According to hybrid DFT (HSE06), Sn2Ge3S2Se3 (R3m) (ε = -2.25% along [0001], all other strain components zero) has a calculated direct band gap of 0.440 eV. According to r2SCANh+SOC, In2SnI4 (C2/m) (at 1 GPa) has a calculated direct band gap of 1.291 eV. At the HISS level, W3MoS2Se6 (P3m1) (+0.75% biaxial strain parallel to (0001)) shows a calculated direct band gap of 0.949 eV. According to M06-SX, Y2ScInN4 (Pmmm) has a calculated direct band gap of 2.040 eV. At the DFT (r2SCAN) level, Na3MoO3F3 (R3) (-4.5% biaxial strain parallel to (0001), zero out-of-plane strain) shows a calculated direct band gap of 4.748 eV. At the optB86b-vdW level, RbKBr2F2 (Cmcm) (-1.5% biaxial strain parallel to (100)) shows a calculated direct band gap of 2.281 eV. At the RS-DDH level, PO2 (Im-3) shows a calculated direct band gap of 6.481 eV. According to hybrid DFT (HSE06), Ca3Mg2Cu2As4 (P-3m1) has a calculated direct band gap of 1.413 eV and a hole eff. mass (directional harmonic avg.) of 0.172 m₀. At the hybrid DFT (HSE06) level, LiZnSb (F-43m) shows a calculated direct band gap of 1.558 eV. At the HSE06+D3(BJ) level, AlSBr (P3m1) shows a calculated direct band gap of 4.911 eV. According to r2SCAN-L, Na2ScInI4Br2 (P-1) has a calculated direct band gap of 2.018 eV. At the DFT (r2SCAN) level, CsTlIn2Br4 (P2/m) shows a calculated direct band gap of 2.501 eV. According to LAK, Li5NCl2 (R-3m) has a calculated direct band gap of 2.995 eV. According to HISS, CuAgS4O10 (P-1) has a calculated direct band gap of 0.355 eV. At the B3PW91 level, In2Ga3As4Sb (I-4m2) shows a calculated direct band gap of 0.634 eV. At the DFT (r2SCAN) level, ZrGeO4 (Cmmm) (+1.5% biaxial strain in the (001) plane) shows a calculated direct band gap of 1.895 eV. At the DFT (r2SCAN) level, Ca3PBr3 (Pm-3m) (uniaxial strain ε = -1.5% along [001]) shows a calculated direct band gap of 1.963 eV. At the LDA (VWN) level, HgGeS (P3m1) (-1.2% biaxial strain in the (0001) plane) shows a calculated direct band gap of 1.296 eV. According to DD-r2SCANH, MgZnS2 (I-42d) (at 3 gigapascals) has a calculated direct band gap of 5.000 eV. At the PBE0 level, Zr2TiPt3GeSi2 (Imm2) (under +0.75% shear between [010] and [001]) shows a calculated direct band gap of 2.562 eV. At the DFT-PBEsol level, ScInN2 (R-3m) (at 8 gigapascals) shows a calculated direct band gap of 2.902 eV. According to PBE0+SOC, MgSeO4 (I-4) has a calculated direct band gap of 7.068 eV. According to PBEsol0, InAl2As3 (Pmn2_1) has a calculated direct band gap of 2.178 eV. At the HISS level, Pb2SnZnS4 (Pm) shows a calculated direct band gap of 2.531 eV. At the DFT-PBEsol level, Cd2Mg5S7 (R3m) shows a calculated direct band gap of 2.118 eV. At the mTASK level, Pb2Cd2SSe3 (Pm) (under +2.4% shear between [001] and [010]) shows a calculated direct band gap of 1.416 eV. At the HISS level, Y2W2Se9 (P-1) shows a calculated direct band gap of 0.962 eV. At the HSE06+D3 level, HgI2 (Cmc2_1) (at 1 gigapascals) shows a calculated direct band gap of 2.991 eV. When HgI2 (P42/nmc) at ambient pressure is measured, the band gap is 2.13 eV. At the DFT (r2SCAN) level, RbAuI2 (P6_3/mmc) shows a calculated direct band gap of 3.500 eV. At the hybrid DFT (HSE06) level, Cu3PSe4 (I-42m) shows a calculated direct band gap of 1.268 eV and a hole eff. mass (directional harmonic avg.) of 0.304 m₀. Experimentally, Cu3PSe4 (Pmn21) has a band gap of 1.35 eV (optical band gap). At the hybrid DFT (HSE06) level, KCuGaBO4 (I-4) shows a calculated direct band gap of 3.114 eV. At the hybrid DFT (HSE06) level, Ba2CaSe3 (P-3m1) shows a calculated direct band gap of 3.252 eV.